B3LYP predicts that PtK2Br4 (#123) (ε_biax = +1.6% in the (001) plane) has a theoretical energy band gap of 3.11 eV.
HSE06@PBE gives Hf2PbBa3O9 (#123) a theoretical energy band gap of 2.07 eV.
hybrid DFT (HSE06) predicts that ordered Na0.5Rb0.5SnI3 (#123) has a theoretical energy band gap of 0.95 eV.
GW (G₀W₀@PBE) predicts that MgO (ε_biax = +2.4% in the (001) plane) has a theoretical energy band gap of 6.76 eV. In the lab, unstrained MgO (Fm-3m) shows a band gap of 8.0 eV (probably optical gap).
DFT (r2SCAN) gives HfGeSi2O8 (#47) a theoretical energy band gap of 2.34 eV.
DFT-PBE predicts that a two-dimensional structure of Nb5S8 (+0.8% in-plane biaxial strain) has a theoretical energy band gap of 0.00 eV.
HSEsol predicts that WZn3S6 (#225) has a theoretical energy band gap of 0.00 eV.
HSE06@PBE predicts that SnWO5 (Cc) (-3% uniaxial strain along [010], other dimensions held) has a theoretical energy band gap of 3.37 eV.
DFT (r2SCAN) gives Nb2C (#164) (ε_biax = +2.4% in the (0001) plane) a theoretical energy band gap of 0.00 eV. Measurements on unstrained NbC0.5 (alloy, orthorhombic) find a band gap of 0 eV (a metal, no gap).
DFT-PBE predicts that a sheet of AlP has a theoretical energy band gap of 2.33 eV.
HSE06@PBE gives Ag2KPS4 (#121) a theoretical energy band gap of 2.35 eV. Experiment gives Ag2KPS4 (I-42m) a band gap of 2.92 eV (powder, optical absorption edge).
DFT-PBEsol gives Al12MoCrTi2 (#123) (uniaxial [100] strain of +2.25%, laterally clamped) a theoretical energy band gap of 0.00 eV.
DFT-PBE predicts that ordered TiTa0.5Nb0.5O4 (#6) (ε_biax = +2.4% in the (100) plane) has a theoretical energy band gap of 0.00 eV.
HSE06@PBE predicts that Al3In3PAs5 (#8) (uniaxial [001] strain of -4.5%, laterally clamped) has a theoretical energy band gap of 1.53 eV.
hybrid DFT (HSE06) gives Ga3NP2 (#156) a theoretical energy band gap of 0.00 eV.
mBJ predicts that TaAlO4 (#13) has a theoretical energy band gap of 5.00 eV.
rev-vdW-DF2 predicts that FeB-type HfSi (#62) (ε_biax = -1% in the (001) plane) has a theoretical energy band gap of 0.00 eV.
HSE06@PBE predicts that AlB3N4 (#25) (P = 6 GPa) has a theoretical energy band gap of 3.97 eV.
revPBE predicts that LaYO3 (P3m1) has a theoretical energy band gap of 4.15 eV.
DFT (r2SCAN) predicts that rubidium-intercalated graphite (RbC8) (-1.5% uniaxial deformation along [010]) has a theoretical energy band gap of 0.00 eV. In the lab, unstrained RbC8 (Fddd) shows a band gap of 0 eV (a metal, no gap).
B3LYP predicts that ordered Si0.5Ge0.5 (#216) (in the SiSn lattice) (remark: doubtful: the run may have ended in a false, metastable or unconverged electronic or spin state) has a theoretical energy band gap of 0.00 eV. In the lab, Si0.5Ge0.5 (alloy, amorphous) shows an optical gap of 1.43 eV (film, hydrogenated a-Si,Ge:H, about 50 at.% Ge, magnetron sputtered, Tauc plot).
DFT-PBE predicts that TaWCrC (P3m1) has a theoretical energy band gap of 0.00 eV.
DFT-PBEsol gives ordered Ge0.75Si0.25O2 (#12) a theoretical energy band gap of 2.24 eV.
PBE+U predicts that Ti2N2O (#36) has a theoretical energy band gap of 2.26 eV.
AM05 gives ordered Ta0.25Nb0.75As0.5P0.5 (#25) (+1.2% uniaxial deformation along [001]) a theoretical energy band gap of 0.00 eV.
DFT (r2SCAN) gives ordered CdS0.5Se0.5 (#38) a theoretical energy band gap of 0.31 eV.
HSE03 gives TiHfY2O7 (#8) (ε_biax = -2% in the (010) plane) a theoretical energy band gap of 5.57 eV.
WC gives CoAgCu2Al6 (P3m1) (+6.75% shear strain between [1-100] and [11-20]) a theoretical energy band gap of 0.00 eV.
TPSS predicts that Nb (#225) has a theoretical energy band gap of 0.00 eV. In experiments on Nb (Im-3m), the band gap is 0 eV (a metal, no gap).
GW (G₀W₀@PBE) predicts that Al4PSb3 (P-4m2) (+4.5% shear strain between [001] and [110]) has a theoretical energy band gap of 1.23 eV.
HSE06@PBE predicts that SrCaZr2O6 (I-42m) (-2% uniaxial strain along [001]) has a theoretical energy band gap of 5.80 eV.
DFT-PBE predicts that RePtS3Se (#156) has a theoretical energy band gap of 0.00 eV.